Crystal & Symmetry & System & Functional & Theoretical E$_g$ (direct) [eV] & experiment \\
\hline
(100)-oriented BaSr$_3$Sb$_2$O surface & I4mm & 5.0 Å thick film & HSE06 & 1.136 & - \\
(100)-oriented baddeleyite-type HfO$_2$ surface & - & 10.0 Å thick film & sX-LDA & 4.863 & bulk HfO2 (monoclinic, P21/c): smallest direct gap = 5.61 eV (powder, 300 K, diffuse reflectance) \\
FrPbSb & C2/m & (010) surface, 9.2 Å film & HSE06 & 0.425 & - \\
vacancy-ordered double perovskite Rb2ZrCl6 & Fm-3m & (111) surface, 5.8 Å film & HSE06 & 5.162 & - \\
GaP & R-3m & (0001) surface, 6.4 Å film & HSE06 & 2.839 & bulk GaP (F-43m): smallest direct gap = 2.76 eV (E0 transition) \\
(010)-oriented PbCdSn$_2$Te$_4$ surface & C2/m & 11.1 Å thick film & HISS & 0.826 & - \\
InSbS$_4$ & P2/m & sheet, 1L & r2SCAN+rVV10 & 1.090 & - \\
(11$\bar{2}$0)-oriented InGeGaTe$_3$ surface & P3m1 & 4.2 Å thick film & PBEsol & 0.587 & - \\